Simulation summary

formula & space group & method & result & observed \\
\hline
silicon disulfide (SiS2) & #140 & rev-vdW-DF2 & volume 26 Å³/atom & SiS2 (I-42d): volume = 21.34 Å³/atom (diffraction) \\
MgCdHgS3 & #20 & DFT (PBEsol) & shear modulus (Hill average) 16.87 GPa; Young's modulus (Hill average) 46.24 GPa; Poisson's ratio (Hill average) 0.371; longitudinal speed of sound in a polycrystal 4.071 km/s; transverse speed of sound in a polycrystal 1.845 km/s & - \\